Simulation summary

According to PBEsol+D3, NaLiSeO₄ in I4̄, tetragonal (remark: without LO-TO splitting) has a top zone-centre optical mode of 855 cm^-1.
According to HSE06, CaCuO2 in P4/mmm (+1.5% uniaxial strain along [110], other dimensions held) (remark: without LO-TO splitting) has a top zone-centre optical mode of 571 cm^-1. In the lab, CaCuO2 (infinite-layer, P4/mmm) shows a highest zone-centre phonon of 573 cm⁻¹ (film, 300 K, infrared reflectivity).